Calculated properties

formula; space group; case; method; remark; result; measured
In1 Ti2; I4/mmm, #139; -; GGA-PBEsol; doubtful; Drude plasma energy (along c) 3.601 eV; -
Al1 Ru2 Ti1; P4/mmm, #123; -; GGA-PBEsol; -; volume 13.7 Å³/atom; -
fluorite-type titanium(II) hydride; -; -; GGA-PBE; -; volume 7.2 Å³/atom; volume = 7.25 Å³/atom (diffraction)
TaNbC2; P-3m1; -; LDA; -; volume 11.3 Å³/atom; -
ordered Al0.5Ga0.5N; I-42d, #122; -; PET-OMAD-S (machine-learned potential); -; "elastic constant C44 150.7 GPa; Poisson's ratio (Hill average) 0.261; Vickers hardness (empirical estimate) 16.11 GPa; longitudinal speed of sound in a polycrystal 8.347 km/s; transverse speed of sound in a polycrystal 4.746 km/s; elastic Debye temperature 707.8 K"; -
rocksalt strontium monoselenide; Fm-3m, #225; -; PET-OMat-S (machine-learned potential); without LO-TO splitting; top optical phonon 126 cm-1; zone-centre TO phonon = 141 cm⁻¹
hcp rhenium; P63/mmc, #194; +2.4% (0001) biaxial strain; r²SCAN; -; volume 15.1 Å³/atom; unstrained Re (P63/mmc): volume = 14.71 Å³/atom (diffraction)
beta-cristobalite silicon(IV) oxide; I-42d, #122; +2% (001) biaxial strain; LDA; -; mean electron mass 0.56 m_e; SiO2 (amorphous): electron mass = 0.5 m_e (film, tunnelling effective mass, thermally grown thin oxide, Fowler-Nordheim tunnelling)
La1 Pb2 Pd1; P4/mmm, #123; -; LDA; -; energy of formation -0.45 eV/atom; -
beryllium (Be); P63/mmc, #194; +1.5% (10-10) biaxial strain; MACE-MPA-0 (machine-learned potential); -; volume 7.9 Å³/atom; unstrained Be (P63/mmc): volume = 8.11 Å³/atom (diffraction)
MgZnO2; I41/amd; -; PBE+U; -; calculated band gap 2.55 eV; Mg0.5Zn0.5O (alloy): band gap = 4.5 eV (film, metastable solid solution)
niccolite (nickel monoarsenide); -; uniaxial strain ε = -0.75% along [0001]; optB88-vdW; -; volume 14.8 Å³/atom; unstrained NiAs (P63/mmc): volume = 14.07 Å³/atom (diffraction)